First-principles data

InFeCl₆ [P1̄, triclinic] | DFT (PBEsol) (remark: doubtful) | effective mass of electrons 2.06 m0
TeSe₃O [P1, triclinic] | r2SCAN+D3(BJ)-ATM | E_form -0.22 eV per atom
hexagonal HfB₂, +1% uniaxial strain along [1-100] | rSCAN | average DOS within approximately ±0.2 eV of the Fermi level 0.092 states/eV per atom | strain-induced change in total energy 1.771 meV/atom | σ (uniaxial, tension positive) 5.730 GPa
InAl₆N₇ [R3m, rhombohedral], +1% uniaxial strain along [0001], other dimensions held | DFT (PBEsol) (remark: doubtful) | average ε∞ 5.156 | long-wavelength index of refraction (isotropic average) 2.271
Ba4Cu2AsP [P2/m] | DFT (PBEsol) | calculated lowest direct bandgap 0.623 eV
KLiO [Cmce, orthorhombic], +1.5% shear strain between [100] and [010] | DD-RSH-CAM | calculated E_gap 6.20 eV
Mg3HfZrTiN6 [C2] | DFT (PBEsol) (remark: doubtful) | effective mass of electrons 0.37 m0
Zr₄InB₂S [P6̄m2, hexagonal] | r2SCAN+D3(BJ)-ATM | average DOS within approximately ±0.2 eV of the Fermi level 0.431 states/eV per atom
SiGeO₄ [P1, triclinic], at 2 GPa | HSE06+BSE | binding energy E_bind of the lowest momentum-direct exciton 1.145 eV | EX (lowest bright state) 5.527 eV | refractive index at 589 nm including excitonic effects 1.709
AuSi [Immm] | DFT (PBEsol) | V/N 17.4 A^3/atom
RbLiHgTe₂ [Cmme, orthorhombic] | rev-vdW-DF2 | V/N 34.5 A^3/atom
LaYTl₂S₄ [P2/m, monoclinic], +0.8% biaxial strain in the (001) plane | r2SCAN meta-GGA | maximum first-shell S–neighbour separation r_max 3.333 Å | out-of-plane strain ε⊥ for the (001) orientation -0.666 %
Ca₂P₂O₇ [C2/m, monoclinic] | r2SCAN meta-GGA | V/N 13.0 A^3/atom; vs expt.: Ca2P2O7 (P41): volume 12.27 Å³/atom (diffraction)
MnNb₂O₆ [C2/m, monoclinic] | DFT (PBEsol) | E_form -2.40 eV per atom
Sr4PBiO [I4mm] | HSEsol | calculated E_gap 1.65 eV
ZnMgO₂ [Pmmn, orthorhombic] | DFT (PBEsol) | average ε∞ 4.101 | long-wavelength index of refraction (isotropic average) 2.025
Be₆S₅O [P31m, trigonal] | r2SCANh | ΔH_mix relative to BeO (P63mc) and BeS (P63mc) 108.4 meV/atom
Rh6Al2B [Fm-3m] | HSEsol+SOC | calculated E_gap 0.00 eV
Zr₃MoRh₂ [P4/mmm, tetragonal] | DFT (PBEsol) | bulk modulus 175 GPa
PtNi₅Sn₂ [I4/mmm, tetragonal] | DFT (PBEsol) | calculated E_gap 0.00 eV
SnGe₄Pb [Imm2, orthorhombic], at 3 GPa | OFR2 | average DOS within approximately ±0.2 eV of the Fermi level 0.131 states/eV per atom
Mg₂Zn₂SeTe₃ [P4̄m2, tetragonal], on the lattice of Cd2Zn2SeTe3 | vdW-DF | calculated E_gap 1.37 eV
ZrSi2C3 [Imm2] | TASK | orientationally averaged effective hole mass (harmonic average) 0.696 m0
Sc₄AlN₅ [I4/m, tetragonal] | DFT (PBEsol) | bulk modulus 218 GPa
ScZr₂PdCu₂Al₃ [Amm2, orthorhombic] | AM05 | V/N 16.6 A^3/atom
ZrPd₂Cu [I4/mmm, tetragonal] | DFT (PBEsol) | (ρλ)_avg over directions 13.70 10⁻¹⁶ Ω m² | in-plane ρ0 × λ (⊥ c) 13.82 10⁻¹⁶ Ω m² | out-of-plane (c-axis) ρλ product 13.48 10⁻¹⁶ Ω m² | isotropic Poisson ratio (VRH) 0.331 | longitudinal sound velocity vl (polycrystalline) 5.187 km/s | transverse acoustic velocity vT in polycrystalline form 2.605 km/s
Ta₂NbW₅ [P4̄m2, tetragonal] | rev-vdW-DF2 | V/N 16.5 A^3/atom
DyPdBi [F-43m] | PET-OMat-S (machine-learned potential) (remark: not the ground state) | V/N 25.4 A^3/atom
Zn₂SeS [P4̄m2, tetragonal] | RPA@r2SCAN | ΔH_mix relative to ZnS (F4̄3m) and ZnSe (F4̄3m) 11.46 meV/atom
Si3C [P-3m1], +1% uniaxial strain along [11-20] | HSE06 hybrid DFT (remark: without LO-TO splitting) | highest Γ-point phonon frequency 777 cm⁻¹
NiAs-type ScTe [P63/mmc], +3% uniaxial strain along [11-20], other dimensions held | HSE06 hybrid DFT (remark: without LO-TO splitting) | highest Γ-point phonon frequency 204 cm⁻¹
ScHfNbO₆ [P3̄1c, trigonal] | DFT (PBEsol) | V/N 11.9 A^3/atom